DFT results

1. HfSSe, two-dimensional (2D) nanosheet, +2.4% in-plane biaxial strain: DFT-PBE (remark: without LO-TO splitting) highest Γ-point phonon frequency 289 1/cm
2. Bi₂Ba₃O₆ (space group No. 139): MACE-MPA-0 (machine-learned potential) (remark: without LO-TO splitting) highest Γ-point phonon frequency 538 1/cm
3. lonsdaleite germanium, -0.75% strain applied along the [11-20] axis: DFT-PBE (remark: without LO-TO splitting) highest Γ-point phonon frequency 285 1/cm; vs lab value: unstrained Ge (4-layer polytype, P63/mmc): highest zone-centre phonon = 299 cm⁻¹ (powder, Raman)
4. hexagonal lanthana (space group No. 164), sheared by +2.25% between the [1-100] and [11-20] axes: DFT-PBEsol (remark: without LO-TO splitting) highest Γ-point phonon frequency 439 1/cm; vs lab value: unstrained La2O3 (P-3m1): highest zone-centre phonon = 408 cm⁻¹ (single crystal, Raman spectroscopy)
5. In₃P₂As (space group No. 44): DFT-PBE (remark: without LO-TO splitting) highest Γ-point phonon frequency 308 1/cm
6. CuPt-ordered AlGaAs₂, -4.5% strain applied along the [0001] axis: DFT-PBE (remark: without LO-TO splitting) highest Γ-point phonon frequency 370 1/cm
7. L12 SnPt₃ (space group No. 221), (110) biaxial strain, ε = -2.25%: PET-OMAD-S (machine-learned potential) (remark: without LO-TO splitting) highest Γ-point phonon frequency 185 1/cm
8. Ti₃ZrSi₄ (space group No. 11): PET-MAD-S 1.6 (machine-learned potential) (remark: without LO-TO splitting) highest Γ-point phonon frequency 451 1/cm